Computed values

formula; symmetry; system; experimental value; functional; remark; result
PtPdNi2Si4; Pm; +2.4% biaxial strain in the (010) plane; -; DFT-PBEsol; -; "density of states within about 0.2 eV of the Fermi level 0.303 states/eV per atom; mean in-plane stress, positive in tension 4.179 GPa"
Ga4Al4As7Sb; Pm; -1% uniaxial strain along [001]; -; PBE+D4; -; electron effective mass 0.06 electron masses
CdHgSTe; P3m1; -; -; PET-MAD-S 1.6 (machine-learned potential); -; formation energy -0.44 eV per atom
ZrSe2; Fm-3m; -; -; PET-OMat-S (machine-learned potential); -; "elastic constant C11 170.1 GPa; elastic constant C12 32.50 GPa; elastic constant C44 -4.23 GPa"
CoPtNi2Si4; Pm; -2% biaxial strain in the (001) plane; -; GFN1-xTB (tight binding); doubtful: it relaxed to a cell whose proportions differ from the given one's by over 8%; "energy relative to the unstrained cell 6.275 meV/atom; mean in-plane stress, positive in tension -3.613 GPa"
Fe3CoB4; Pm; +2% uniaxial strain along [001]; -; DFT-PBE; -; volume 8.0 Å³ per atom
Mg3Cd2Zn3Se8; Cmm2; -; -; PBE0@PBE; -; calculated band gap 3.11 eV
Ni3Sb; Pm-3m; -; -; DFT-PBE; -; "density of states within about 0.2 eV of the Fermi level 0.923 states/eV per atom; mean Fermi velocity 2.547 10⁵ m/s; energy relative to the Pmmn structure 13.39 meV/atom"
NaAgNb2O6; R3; -; -; DFT-r2SCAN; -; formation energy -2.46 eV per atom
LiTaO3; Cmcm; -; LiTaO3 (rhombohedral, R3c): formation enthalpy = -1416 kJ/mol (powder, 298 K, oxide melt solution calorimetry with thermochemical cycle); DFT-PBE; -; formation energy -2.58 eV per atom
HfZrP2I2; -; two-dimensional crystal; -; PET-OMat-S (machine-learned potential); without LO-TO splitting; highest zone-center phonon 310 cm⁻¹
Cd2HgS2Se; P3m1; +0.8% biaxial strain in the (0001) plane; -; DFT-r2SCAN; -; volume 27.0 Å³ per atom
delafossite LuAgO2; R-3m; -; -; DFT-r2SCAN; -; volume 15.7 Å³ per atom
PbSi9; R3m; -; -; PET-OMat-S (machine-learned potential); -; volume 22.1 Å³ per atom
Y2AgO4; I4/mmm; -; -; DFT (LDA); doubtful: it includes the strain energy of another functional's geometry; formation energy -2.97 eV per atom
Cd3MnS4; Amm2; -; -; DFT-PBEsol; -; magnetic moment 0.62 μB per atom